{"compound": "TiGe", "space_group": "Pnma", "method": "DFT-r2SCAN", "lowest zone-centre optic mode frequency (negative when imaginary) [cm⁻¹]": 106.6}
{"compound": "AlB3N4", "space_group": "P-43m", "system": "-1.5% [110] uniaxial strain", "method": "DFT (LDA)", "theoretical Eg [eV]": 3.36}
{"compound": "CaF2-type nickel disilicide", "method": "DFT-PBEsol", "D(E) averaged from about 0.2 eV below to about 0.2 eV above EF [states/eV per atom]": 0.298, "average vF [10⁵ m/s]": 6.585, "polarization-averaged intraband plasma energy [eV]": 5.542, "orientationally averaged ρλ figure of merit [10⁻¹⁶ Ω m²]": 12.83, "observed": "plasma energy = 4.6 eV"}
{"compound": "SrGa2H2", "space_group": "P-3m1", "method": "optB88-vdW", "average volume per atom [A^3/atom]": 15.8, "observed": "volume = 15.71 Å³/atom (diffraction)"}
{"compound": "Ta2CrCu", "space_group": "Fm-3m", "method": "DFT-PBEsol", "C44 [GPa]": 64.91, "Poisson's ratio (Voigt–Reuss–Hill average)": 0.391, "longitudinal sound speed in the polycrystalline material [km s⁻¹]": 4.618, "vt (polycrystal) [km s⁻¹]": 1.953, "elastic-constant Debye temperature TD [K]": 269.1}
{"compound": "spinel CdIn2O4", "space_group": "Fd-3m", "system": "+2% biaxial strain in the (110) plane", "method": "HSE03", "theoretical direct gap Eg,dir [eV]": 2.193}
{"compound": "Be2Zn3Se5", "space_group": "R3m", "method": "DFT-HSE06", "theoretical direct gap Eg,dir [eV]": 3.066}
{"compound": "Al2AsSb", "space_group": "C222", "method": "DFT-r2SCAN", "CBM effective mass [m_e]": 0.26}
{"compound": "WOI4", "space_group": "I4/m", "method": "vdW-DF-cx", "formation energy per atom [eV per atom]": -1.19}
{"compound": "GaAlPBi", "space_group": "Pmm2", "method": "rMGGAC", "remark": "doubtful", "CBM effective mass [m_e]": 0.12}
{"compound": "BeZnS2", "space_group": "Cm", "method": "DFT-r2SCAN", "formation energy per atom [eV per atom]": -1.10}
{"compound": "Au2Al2SeS3", "space_group": "C2", "method": "optB88-vdW+U", "CBM effective mass [m_e]": 0.31}
{"compound": "Cd4Se3Te", "space_group": "Pm", "method": "DFT (LDA)", "formation energy per atom [eV per atom]": -0.48}
{"compound": "YFeB2O6", "space_group": "R-3", "method": "DFT-HSE06", "remark": "not the ground state", "a [Å]": 4.787, "c [Å]": 15.64, "volumetric mass density [g/cm³]": 4.211, "mean nearest-neighbor separation [Å]": 1.531}
{"compound": "Cd3BiClI2", "space_group": "Pm", "method": "DFT-r2SCAN", "average volume per atom [A^3/atom]": 39.1}
{"compound": "Ba2SrSnO", "space_group": "P4/mmm", "method": "DFT-r2SCAN", "average volume per atom [A^3/atom]": 31.0}
{"compound": "B2 MnPd", "method": "r2SCAN+rVV10", "remark": "not the ground state", "net spin moment [Bohr magnetons per atom]": 2.28}
{"compound": "Sc2BaSnO6", "space_group": "R3", "system": "with the lattice vectors of Sc2PbSnO6", "method": "DFT-r2SCAN", "theoretical Eg [eV]": 3.74}
{"compound": "YHfIr2Al", "space_group": "I-4m2", "system": "with the lattice vectors of YTiIr2Al", "method": "BEEF-vdW", "D(E) averaged from about 0.2 eV below to about 0.2 eV above EF [states/eV per atom]": 0.660}
{"compound": "LaZrSbO6", "space_group": "P312", "method": "mTASK", "theoretical direct gap Eg,dir [eV]": 5.158}
{"compound": "LiCu3O2", "space_group": "P2", "method": "LAK", "theoretical Eg [eV]": 1.49}
{"compound": "MoZr3Nb2N6", "space_group": "P-6m2", "method": "PET-MAD-S 1.6 (machine-learned potential)", "bulk modulus B [GPa]": 247}
{"compound": "TiZr2N", "space_group": "Immm", "system": "on the lattice of HfZr2N", "method": "optPBE-vdW", "D(E) averaged from about 0.2 eV below to about 0.2 eV above EF [states/eV per atom]": 0.710, "average vF [10⁵ m/s]": 2.915}
{"compound": "Ga3Al2Bi5", "space_group": "C2", "method": "DFT-HSE06", "D(E) averaged from about 0.4 eV below to about 0.4 eV above EF [states/eV per atom]": 0.039}